DFT results

Calculations on Cr5Fe (space group Cmmm, No. 65) with DFT (PBEsol) yield a B_0 of 266 GPa.
With DFT (PBEsol), we obtain for GeCrF6 (space group R-3, No. 148) a B_0 of 19 GPa.
Calculations on HfMn2As2 (space group I4/mmm, No. 139) with HSE06 hybrid DFT yield a B_0 of 193 GPa.
Calculations on Pt2Pd3 (space group I4/mmm, No. 139) with DFT (PBEsol) yield a B_0 of 239 GPa.
Calculations on Zr4PbC2Se (space group P-6m2) (on the lattice of Zr4SnC2Se) with DFT (PBEsol) yield a B_0 of 153 GPa.
Calculations on CdHgSeTe (space group P3m1) with Stillinger-Weber (force field) yield a B_0 of 47 GPa.
With PET-OMat-S (machine-learned potential), we obtain for Rh2MnSe6 (space group C2/m, No. 12) a B_0 of 77 GPa.
Calculations on Zn3STe2 (space group P3m1) with GAM yield a B_0 of 40 GPa.
With PET-OMat-S (machine-learned potential), we obtain for Pb4CdS2Se3 (space group R-3m, No. 166) a B_0 of 49 GPa.
With MACE-MPA-0 (machine-learned potential), we obtain for Ce2PdGe (space group P21/m) a B_0 of 62 GPa.
Calculations on TiS2 (space group P42/nmc, No. 137) with rVV10 yield a B_0 of 25 GPa. Experiment gives TiS2 (P-3m1) a bulk modulus of 45.9 GPa (by x-ray diffraction under pressure).
Calculations on Ag3In2 (space group P-3m1, No. 164) with DFT (PBEsol) yield a B_0 of 81 GPa.
With MACE-MPA-0 (machine-learned potential), we obtain for Sc3ZrRu4 (space group C2/m, No. 12) a B_0 of 149 GPa.
With DFT-LDA, we obtain for ZrS2 (space group R-3m, No. 166) a B_0 of 42 GPa. In experiments on ZrS2 (P-3m1), the bulk modulus is 32.7 GPa (powder, synchrotron XRD without pressure medium).
Calculations on MoPtGa (space group Cmmm, No. 65) with DFT (PBEsol) yield a B_0 of 213 GPa.
With r2SCAN meta-GGA, we obtain for MgIn2HfO6 (space group R-3, No. 148) (remark: doubtful: the cells may differ in a second way, such as a distortion that only some of them made, so their differences needn't come from the stated change) a B_0 of 143 GPa.
With PET-OMat-S (machine-learned potential), we obtain for TiTaRu2Ga4 (space group P4mm, No. 99) a B_0 of 114 GPa.
With DFT (PBEsol), we obtain for Ca3Hg2As4 (space group C2/m) (on the lattice of Ca3Zn2As4) a B_0 of 68 GPa.
Calculations on GaAlBSb3 (space group Cm) with r2SCAN meta-GGA yield a B_0 of 65 GPa.
With HISS, we obtain for RuAl2 (space group Cmcm, No. 63) a B_0 of 192 GPa.
Calculations on YZn2Ga2 (space group P4/nmm, No. 129) with SevenNet-0 (machine-learned potential) yield a B_0 of 74 GPa.
Calculations on Hg3CdS4 (space group Amm2) with Stillinger-Weber (force field) yield a B_0 of 67 GPa.
With SevenNet-l3i5 (machine-learned potential), we obtain for YTiPd6 (space group Pmm2, No. 25) a B_0 of 148 GPa.
Calculations on LaMnIn5 (space group P4/mmm, No. 123) with PET-OMat-S (machine-learned potential) yield a B_0 of 52 GPa.
With r2SCAN meta-GGA, we obtain for Zr5Zn2Al (space group I4/mmm) a B_0 of 104 GPa.
Calculations on ordered Ba0.25Ca0.75S (space group P4/mmm, No. 123) (at the lattice parameters of BaSr3S4) with r2SCAN meta-GGA yield a B_0 of 32 GPa.
Calculations on ZnCu7 (space group Fm-3m, No. 225) with GFN1-xTB (tight binding) yield a B_0 of 62 GPa.
Calculations on Fe3GeTe2 (space group P63/mmc, No. 194) with rVV10 yield a B_0 of 52 GPa.
With r2SCAN meta-GGA, we obtain for AuCuS (space group Cmcm) a B_0 of 65 GPa.
With N12, we obtain for VCuCd2 (space group P4/mmm, No. 123) (at the lattice parameters of VCuGa2) (remark: doubtful: a control may not isolate what it is meant to, or may not be quite as described) a B_0 of 271 GPa.
With r2SCAN meta-GGA, we obtain for CoPd3Sn4 (space group P-3m1, No. 164) a B_0 of 122 GPa.
Calculations on Ta3Au3Zn3Al2Ga (space group P-1, No. 2) with PET-OMat-S (machine-learned potential) yield a B_0 of 142 GPa.